Simulation summary

Compound  Symmetry  System  Method  Remark  Result  measured
B2 CsCl  -  +1.5% (001) biaxial strain  LDA  -  mean clamped-ion dielectric constant 3.127  unstrained CsCl (Pm-3m): electronic permittivity = 2.6
beta-Si3N4  P63/m  started as P63  PBE  -  mean clamped-ion dielectric constant 4.250  electronic permittivity = 4
monoclinic Al6P4SbAs  Cm, monoclinic  -  PBEsol  doubtful  mean clamped-ion dielectric constant 9.254; static refractive index n(0) averaged over directions 3.042  -
rhombohedral indium aluminum nitride In2AlN3  R3, rhombohedral  -  PBE  doubtful  mean clamped-ion dielectric constant 7.380; static refractive index n(0) averaged over directions 2.716  -
ZnTe  F-43m  -4.5% uniaxial strain along [110]  PBEsol  doubtful  mean clamped-ion dielectric constant 9.146  unstrained ZnTe (F-43m): electronic permittivity = 7.28
orthorhombic SnGe2SiO8  Pmmm, orthorhombic  +0.75% (001) biaxial strain  PBE  doubtful  mean clamped-ion dielectric constant 4.475; static refractive index n(0) averaged over directions 2.115  -
anatase-type SnO2  I4_1/amd, tetragonal  -  PBEsol  -  mean clamped-ion dielectric constant 4.400; static refractive index n(0) averaged over directions 2.098  SnO2 (P42/mnm): refractive index = 2.1; SnO2 (rutile, P42/mnm): electronic permittivity = 4 (directional average)
monoclinic sodium scandium chloride Na3ScCl6  P2_1/c, monoclinic  -2.4% (001) biaxial strain  r²SCAN+D3(BJ)  -  mean clamped-ion dielectric constant 2.757  -
NaCl-type LiH  -  +2% strain applied along the [111] axis  LDA  -  mean clamped-ion dielectric constant 4.962  unstrained LiH (Fm-3m): electronic permittivity = 3.61
KAgSiF6  F-43m  -  PBEsol  -  mean clamped-ion dielectric constant 2.053; static refractive index n(0) averaged over directions 1.433; birefringence (n_e − n_o) 0.000  -
tetragonal hafnium sulfide HfS2  P4_2/nmc, tetragonal  -  PBE  doubtful  mean clamped-ion dielectric constant 11.82  HfS2 (P-3m1): electronic permittivity = 6.3 (in the basal plane, FTIR micro-reflectance)
cubic lead hafnium molybdenum oxide PbHfMoO6  F-43m, cubic  -  PBE  -  mean clamped-ion dielectric constant 7.141  -